Computed values

Mg5ZnS3Se3 in R3, no. 146; MACE-MPA-0 (machine-learned potential) (remark: without LO-TO splitting); highest Γ-point phonon frequency: 310 cm^-1
Cu2NiAl3 in P4/mmm, no. 123; PBEsol; volume: 12.5 Å³/atom
CaPtCuGe2 in I-4m2, no. 119; PBEsol; in-plane ρ0 × λ (⊥ c): 11.81 10⁻¹⁶ Ω m²; ρ × λ parallel to the c axis: 11.15 10⁻¹⁶ Ω m²; Poisson's ratio (Hill): 0.363; longitudinal wave speed cL in a polycrystal: 4.087 km s⁻¹; polycrystalline shear wave velocity: 1.893 km s⁻¹; ΘD (elastic): 242.9 K
PbLaAgSeTe2 in Cmcm, no. 63; r2SCAN; ΔHf: -1.02 eV per atom
chalcopyrite MgSiAs2 in I-42d; r2SCAN; a: 5.916 Å; c: 10.69 Å; ρ_calc: 3.589 g cm⁻³; ⟨dNN⟩: 2.424 Å; vs expt.: a = 5.908, c = 10.6 Å
MgLaGe2 in P4/mmm; PBEsol (remark: without LO-TO splitting); highest Γ-point phonon frequency: 220 cm^-1
MgSn5 in P-6m2, no. 187; PBEsol+D3; ΔHf: -0.05 eV per atom
MgZn5S6 in Pmm2, no. 25; r2SCAN; computed lowest direct band-gap energy E_dir: 2.848 eV
LaFeGe3 in I4mm, no. 107, under biaxial strain of -1.5% in the (001) plane; SevenNet-0 (machine-learned potential); min. optical phonon freq. at Γ (imag. as negative): 82.23 cm^-1
Sc2ZrPdPt2 in C2/c, no. 15, under biaxial strain of -1% in the (001) plane; PBEsol; density of states within about 0.4 eV of the Fermi energy: 0.530 states/eV per atom; strain energy Es: 3.006 meV per atom; average in-plane stress (σxx + σyy)/2 (tensile > 0): -2.605 GPa
ordered Hg0.5Zn0.5Te in P-4m2, no. 115; SOGGA11-X; computed lowest direct band-gap energy E_dir: 2.501 eV
Ga4AlN3As2 in Imm2; HSE06; computed band-gap energy: 0.00 eV
Ba3Mg2 in P-3m1; PET-OMAD-S (machine-learned potential); volume: 46.3 Å³/atom
Sr2MnO3 in C2/m; PBEsol; density of states within about 0.4 eV of the Fermi energy: 0.170 states/eV per atom; spin polarization near the Fermi level: -32.99 %; max. Γ phonon freq. (computed cell): 612.9 cm^-1; largest atomic spin magnetic moment: 2.755 μB
KAgZn3O4 in Cm, no. 8, under biaxial strain of +1.6% in the (010) plane; WC; computed lowest direct band-gap energy E_dir: 0.225 eV
ZnCdSn2P2As2 in C2, no. 5, +3% strain applied along the [001] axis; HSE06; computed band-gap energy: 0.79 eV
stannite Cu2CdSiTe4, -1% strain applied along the [100] axis; PBEsol; min. optical phonon freq. at Γ (imag. as negative): 41.19 cm^-1
TiPtAg in I4mm, on the lattice of TiNiAg; SCAN+rVV10; density of states within about 0.2 eV of the Fermi energy: 0.395 states/eV per atom; Fermi-surface average of vF: 4.358 10⁵ m/s
Zr2AgAl in P4/mmm, no. 123, +1% strain applied along the [110] axis; HSE06 (remark: without LO-TO splitting); highest Γ-point phonon frequency: 298 cm^-1
ZrNbVW in F-43m, no. 216; MACE-MPA-0 (machine-learned potential); min. optical phonon freq. at Γ (imag. as negative): 128.4 cm^-1
NaCuS in P-6m2, no. 187; PBEsol (remark: doubtful: two programs disagree under PBEsol); lattice thermal conductivity (κxx + κyy + κzz)/3 at 300 K: 3.104 W/mK; phonon thermal conductivity κph in the plane normal to c at 300 K: 3.951 W/mK
ordered Cd0.125Zn0.875O in P3m1, no. 156; r2SCAN; computed band-gap energy: 0.59 eV
ordered SrBr0.75Cl1.25 in Pm, no. 6, strained +3.6% in shear between [100] and [010]; PBEsol; εs: 6.3
CdIn2Se2Te2 in C2; optB88-vdW; ΔHf: -0.45 eV per atom
GaAlAsSb in R3m, +1.5% shear strain between [11-20] and [0001]; r2SCAN (remark: doubtful: the gap is so narrow that the bands may be crossed or inverted); computed lowest direct band-gap energy E_dir: 0.085 eV
Ca2RhAgGa in Imm2, no. 44; MACE-MPA-0 (machine-learned potential); Voigt–Reuss–Hill shear modulus: 23.81 GPa; Hill-averaged Young's modulus: 61.91 GPa; Poisson's ratio (Hill): 0.300; longitudinal wave speed cL in a polycrystal: 3.965 km s⁻¹; polycrystalline shear wave velocity: 2.118 km s⁻¹; ΘD (elastic): 249.2 K
YGa3 in Pm-3m, no. 221, constrained to the YAl3 lattice; r2SCAN; ⟨dNN⟩: 2.998 Å; average Ga-site bond length (12 nearest neighbors): 2.998 Å
KLuO2 in R3m; PBEsol; Voigt–Reuss–Hill shear modulus: 42.42 GPa; Hill-averaged Young's modulus: 109.8 GPa; elastic modulus C11: 210.0 GPa; elastic modulus C12: 57.11 GPa; elastic modulus C13: 25.90 GPa
Sb4AlP4As in I-4m2, no. 119; HSE06; min. optical phonon freq. at Γ (imag. as negative): -50.99 cm^-1
W2TiSi2C5 in R3m, no. 160, +1% strain applied along the [0001] axis; PBEsol; volume: 11.8 Å³/atom
SrMgO2 in P4/mmm, no. 123; r2SCAN+D3(BJ)-ATM; mh* (harmonic average over directions): 1.059 mₑ
LiScPb2O6 in R3, no. 146; BLYP (remark: doubtful: it includes the strain energy of another functional's geometry); ΔHf: -1.76 eV per atom